Simulation summary

ordered Ru2Ge0.5Si0.5 (P4/mmm) | HISS | density of states within about 0.2 eV of the Fermi level: 0.802 states/eV per atom
InZn2 (I4/mmm) | rMS-RPBEl (remark: doubtful: it includes the strain energy of another functional's geometry) | energy of formation: 0.11 eV per atom
NaCaP (P-62m) | PET-OMAD-S (machine-learned potential) | shear modulus (Hill average): 30.14 GPa | Young's modulus (Hill average): 73.31 GPa | elastic constant C11: 76.72 GPa | elastic constant C12: 25.19 GPa | elastic constant C13: 22.15 GPa | elastic constant C33: 95.96 GPa
KBeSb (P-6m2) | HSE06 | calculated smallest direct gap: 1.731 eV | hole mass (harmonic mean over directions): 0.302 m_e | shear modulus (Hill average): 24.12 GPa | Young's modulus (Hill average): 58.29 GPa | elastic constant C11: 102.8 GPa | elastic constant C12: 24.98 GPa
CdHgS2 (I-42d) | PBEsol+D3(BJ) | energy of formation: -0.47 eV per atom
ordered Ba0.5Sr1.5Zn (P4mm) | optB88-vdW | energy of formation: -0.21 eV per atom
nickel monosilicide (NiSi) (Pmmn) | HSE06 (remark: without LO-TO splitting) | top optical phonon: 358 cm⁻¹ [lab value: NiSi (Pnma): highest zone-centre phonon = 398 cm⁻¹ (film, Raman scattering at room temperature)]
ordered Ti0.5Hf0.5SSe (P-3m1), at 6 GPa | rVV10 (remark: without LO-TO splitting) | top optical phonon: 343 cm⁻¹
Li2HgSiSe2Te2 (Fmm2), +2.4% shear strain between [010] and [100] | PET-MAD-S 1.6 (machine-learned potential) | lowest optical phonon at the zone centre (negative if imaginary): 27.23 cm⁻¹
HgAlSCl (P3m1) | LDA | bulk modulus: 26 GPa
SrMg2Sb2 (I4/mmm), on the lattice of SrMg2Bi2 | SCAN | median energy of the optical transitions: 3.269 eV
ordered Sn0.5Si0.5As (I-42d) | AM05 | volume: 23.3 Å³ per atom